Calculations on Hf<sub>2</sub>Zr<sub>2</sub>V<sub>3</sub>Fe<sub>3</sub>W<sub>2</sub> (R3m, no. 160) with r2SCAN yield a V/N of 16.2 Å^3/atom.

With r2SCAN, we obtain for MgHfTiO<sub>5</sub> (Cmc2<sub>1</sub>, no. 36) a V/N of 12.2 Å^3/atom.

In experiments on Nb3Te4 (P63/m), the volume is 25.69 Å³/atom (diffraction). With PET-OMat-S (machine-learned potential), we obtain for Nb<sub>3</sub>Te<sub>4</sub> (P6<sub>3</sub>/m, no. 176) a V/N of 26.6 Å^3/atom.

With EAM (force field), we obtain for Fe<sub>2</sub>Co<sub>3</sub>Pt<sub>4</sub> (C2/m, no. 12) a V/N of 12.6 Å^3/atom.

Calculations on HfPtPd<sub>2</sub> (Cmcm, no. 63) with r2SCAN yield a V/N of 15.9 Å^3/atom.

Calculations on Rb4O8I3Cl (Imm2) with HSE06 yield a V/N of 22.1 Å^3/atom.

In experiments on HgS (F-43m), the volume is 25.05 Å³/atom (diffraction). With Stillinger-Weber (force field), we obtain for HgS (Cm, no. 8) a V/N of 25.1 Å^3/atom.

Calculations on Zn<sub>2</sub>Cd<sub>4</sub>S<sub>5</sub>Se (P1, no. 1) with HISS yield a V/N of 23.6 Å^3/atom.

With r2SCAN, we obtain for Ca2LaYGa4Ge4 (C2/m) a V/N of 22.7 Å^3/atom.

Calculations on LuAu<sub>4</sub> (I4/m, no. 87) with r2SCAN yield a V/N of 18.6 Å^3/atom.

Calculations on HfZrRuSi2 (C2/m) with PBEsol yield a V/N of 16.5 Å^3/atom.

With PBEsol, we obtain for SrFeRuO<sub>6</sub> (P312, no. 149) (remark: doubtful) a V/N of 12.8 Å^3/atom.